Computed values

Within r2SCAN+D3(BJ), PbHg6Te7 (R3m) is found to have a calculated band gap Eg of 0.00 eV. Within PBE, ordered In0.5Al1.5O3 (Cm) (biaxially strained by +0.5% in the (001) plane) (remark: doubtful) is found to have a reciprocal of the direction-averaged inverse hole effective mass of 3.240 m0. Within PBEsol, titanium monosilicide (Cmmm) (+0.8% [001] uniaxial strain) is found to have a lowest zone-centre optic mode frequency (negative when imaginary) of 142.8 cm^-1. high cristobalite (silicon(IV) oxide) (pressurized to 1.5 GPa) was studied in GLLB-SC, where its conduction-band effective mass equals 0.61 m0. In the lab, SiO2 (amorphous) shows an electron mass of 0.5 m_e (film, tunnelling effective mass, thermally grown thin oxide, Fowler-Nordheim tunnelling). Within PBEsol, Pb3HfZrNbO9 (P3m1) (on the lattice of Pb3HfZrTiO9) is found to have a calculated band gap Eg of 0.00 eV. SnGeSeTe (R3m) (+3.38% shear strain between [0001] and [1-100]) was studied in PET-OMat-S (machine-learned potential), where its E(ε) − E(0) equals 2.200 meV per atom and its shear stress component equals 0.737 GPa. GeO2 (C2/c) was studied in PBEsol+D3(BJ), where its conduction-band effective mass equals 0.54 m0. Within r2SCAN, CsPbClBr2 (P4/mmm) (remark: doubtful: it includes the strain energy of another functional's geometry) is found to have a formation energy from the elements of -1.64 eV per atom. vacancy-ordered double perovskite potassium hexabromostannate(IV) (Fm-3m) (using the K2SeBr6 cell parameters) was studied in PBE, where its conduction-band effective mass equals 0.31 m0. PdPb2 (I4/mcm) (pressurized to 1 GPa) was studied in PBE, where its average volume per atom equals 24.7 Å³/atom. Experiment gives PdPb2 (I4/mcm) at ambient pressure a volume of 22.95 Å³/atom (diffraction). Hf2ZrGeO8 (R3m) was studied in RPBE, where its calculated band gap Eg equals 2.39 eV. chair graphane (CH) (applied [11-20]–[1-100] shear of +1.5%) was studied in GW (G0W0 from PBE), where its calculated direct gap Eg,dir equals 5.660 eV. AuSbS2 (C2/m) (pressurized to 0.5 GPa) was studied in optB88-vdW, where its density of states at the Fermi energy equals 0.226 states/eV per atom and its average Fermi velocity equals 7.946 10⁵ m/s. Ti2Cl3I3 (Pm) was studied in RPBE, where its total magnetic moment per atom equals 0.00 μB per atom. Within rSCAN, NbMoIrAg (Pmm2) is found to have an electronic DOS in a window of about ±0.2 eV centered on the Fermi energy of 0.726 states/eV per atom. Within r2SCAN+rVV10, IrNi7Ge2Si6 (Pm) is found to have an electronic DOS in a window of about ±0.4 eV centered on the Fermi energy of 0.279 states/eV per atom.